First-principles data

r²SCAN gives cubic B3 In1 N4 (P-43m) (at p = 12 GPa) a volume of 7.8 Å³/atom. r2SCAN+D3(BJ)-ATM predicts that monoclinic Ag1 Ga1 O8 Se2 (C2/m) (biaxial ε<sub>∥</sub> = -3%, (001) plane) has a volume of 12.6 Å³/atom. HISS predicts that rhombohedral Ge1 Hf1 S2 (R-3m) has a volume of 22.2 Å³/atom. r2SCAN+D3(BJ) predicts that trigonal Al1 As2 Ga3 N2 (P3m1) (at p = 4 GPa) has a volume of 15.6 Å³/atom. PET-OMAD-S (machine-learned potential) gives Sr4P3N (Cm) a volume of 29.9 Å³/atom. r2SCAN+SOC gives tetragonal intermetallic NbPt (P4/mmm) a volume of 16.1 Å³/atom. rev-vdW-DF2 predicts that trigonal Br1 Ca1 N1 Sr1 (P-3m1) has a volume of 22.2 Å³/atom. HSE gives Ca3Sc4O9 (R-3) a volume of 12.9 Å³/atom. DFT-LDA gives monoclinic S1 Se1 Si1 (P2<sub>1</sub>) a volume of 23.3 Å³/atom. GGA-PBEsol predicts that rhombohedral Cd4 Pb1 S4 Se1 (R3m) has a volume of 26.9 Å³/atom. r²SCAN predicts that tetragonal Ag1 Cu1 Se4 Ti1 Zn1 (I-4) has a volume of 23.4 Å³/atom. HSE gives orthorhombic intermetallic Ti<sub>3</sub>Fe (Immm) a volume of 14.8 Å³/atom. GGA-PBEsol predicts that Ca8Zn3Ag (P422) has a volume of 29.7 Å³/atom. r²SCAN predicts that tetragonal Bi1 Ca2 Mg1 N1 (P4/mmm) has a volume of 21.3 Å³/atom. r2SCAN+D4 gives orthorhombic Al1 In1 P1 Sb1 (Pmm2) a volume of 26.9 Å³/atom. GGA-PBEsol predicts that tetragonal Sr<sub>2</sub>MoWO<sub>8</sub> (strontium molybdenum tungsten oxide) (I-4) has a volume of 14.5 Å³/atom. GGA-PBEsol gives rhombohedral intermetallic Zr<sub>2</sub>RuAl<sub>3</sub> (R-3m) a volume of 16.8 Å³/atom. GGA-PBEsol gives orthorhombic intermetallic Ti<sub>2</sub>MoAl<sub>5</sub> (Pmmm) a volume of 15.3 Å³/atom. PET-OMAD-S (machine-learned potential) predicts that WP (P-6m2) has a volume of 14.2 Å³/atom. When WP (Pnma) is measured, the volume is 14.39 Å³/atom (diffraction). Stillinger-Weber (force field) predicts that tetragonal CdHgS<sub>2</sub> (cadmium mercury sulfide) (P-4m2) (at p = 2 GPa) has a volume of 24.3 Å³/atom. MS2 gives ferroelectric lithium metaniobate (R3c) a volume of 10.5 Å³/atom. In experiments on it, the volume is 10.62 Å³/atom (300 K, diffraction). DFT-LDA gives RbNaAuSb (Ama2) a volume of 29.7 Å³/atom. PET-OMat-S (machine-learned potential) predicts that trigonal Mn<sub>5</sub>Ge (manganese germanide) (P-3m1) has a volume of 11.7 Å³/atom. r²SCAN predicts that hexagonal intermetallic CaHfCu<sub>4</sub>Al<sub>2</sub> (P-6m2) has a volume of 16.5 Å³/atom.